Calculated properties

AlAgZr in P-6m2, no. 187 was studied in BLYP (remark: without LO-TO splitting), where its ω_max(Γ) equals 279 cm-1.
Within r²SCAN, B11 TiAg in P4/nmm is found to have a density of states within about 0.2 eV of the Fermi energy of 0.404 states/eV per atom.
Within HSE06, TaCa2NO3 in Cmcm, no. 63 (on the lattice of Sr2TaNO3) is found to have a lowest ω_opt(Γ) (< 0 if imaginary) of -160.5 cm-1.
CuIn2PSe2 in I-4m2 was studied in SCAN+rVV10, where its formation energy per atom equals -0.43 eV/atom.
Within rev-vdW-DF2, tungstenite (tungsten disulphide) in P63/mmc, no. 194 (+1% uniaxial strain along [1-100]) is found to have a volume per atom of 18.1 A^3/atom. Experiment gives unstrained WS2 (P63/mmc) a volume of 17.68 Å³/atom (diffraction).
perovskite magnesium metagermanate in Pnma, no. 62 was studied in rigid-ion Morse (force field), where its lowest ω_opt(Γ) (< 0 if imaginary) equals 129.9 cm-1.
Within r²SCAN, AgGaSe2O8 in C2/m (-1% biaxial strain in the (001) plane) is found to have an ε(0) of 8.7.
AlGa3NAs3 in Pm, no. 6 (-0.5% biaxial strain in the (001) plane) was studied in r²SCAN (remark: without LO-TO splitting), where its ω_max(Γ) equals 523 cm-1.